Computed values

According to r²SCAN, orthorhombic Nb5Ag3 in Cmm2 has a density of states N(E) averaged over approximately EF ± 0.2 eV of 0.797 states/eV per atom.
At the GGA-PBEsol level, delafossite copper indium oxide in R-3m (-1.5% uniaxial strain along [1-100], other dimensions held) shows a lowest optical-branch frequency at the BZ center (negative for an imaginary mode) of 124.4 cm^-1.
According to GGA-PBEsol, rhombohedral Ti2InC in R3m has a density of states N(E) averaged over approximately EF ± 0.2 eV of 0.331 states/eV per atom and an average Fermi velocity of 4.209 10⁵ m/s.
At the r²SCAN level, hexagonal Ga2Se3 (gallium(III) selenide) in P61 (+0.5% biaxial strain in the (10-10) plane) shows an atomic volume of 26 A^3/atom. As measured, unstrained Ga2Se3 (Cc) has a volume of 24.56 Å³/atom (diffraction).
According to TPSS, monoclinic YScN2 in C2 (remark: doubtful: the gap is so narrow that the bands may be crossed or inverted) has a calculated bandgap of 0.1 eV.
According to GGA-PBEsol, orthorhombic PtCo2PdNi4 in Pmmm (+0.5% uniaxial strain along [100]) has a magnetic moment of 0.9 μB/atom.
At the rVV10 level, triclinic C4H8N10O8 in P-1 (-1.5% biaxial strain in the (001) plane) (remark: doubtful) shows a directionally averaged hole effective mass (harmonic mean) of 5.193 m_e.
According to HSE, AuPd2CuSn2 in P3m1 (-0.5% uniaxial strain along [1-100]) has an atomic volume of 17 A^3/atom.
At the HSE06@PBE level, a 2D sheet of Sn3TeSeS4 shows a calculated bandgap of 1.7 eV.
At the GGA-PBEsol level, monoclinic Cd2Sn2Sb3P in C2 shows an average nearest-neighbor distance at the 4-coordinate Sn site of 2.753 Å.
At the PET-OMat-S (machine-learned potential) level, NiGe2 in C2/m shows an atomic volume of 16 A^3/atom.
According to r²SCAN, tetragonal MnAlGe (manganese aluminum germanide) in I4mm has an a-axis lattice constant of 3.094 Å, a lattice constant c of 7.991 Å, a density of 6.708 g cm⁻³ and a mean nearest-neighbor separation of 2.515 Å. In the lab, MnAlGe (tetragonal, P4/nmm) shows a density of 5.65 g/cm³.
At the GGA-PBEsol level, monoclinic AuAg2Bi4 in C2/m shows a B0 of 72 GPa.
At the HSE level, hexagonal Mg3La3IrPd2 in P-62m shows a calculated bandgap of 0.0 eV.
According to GGA-PBEsol, ZrSn3S7Se in R3m has an atomic volume of 24 A^3/atom.
According to r²SCAN, rhombohedral BaZnGe2O6 in R-3 (on the lattice of SrZnGe2O6) has an elastic Debye temperature θD of 448.1 K.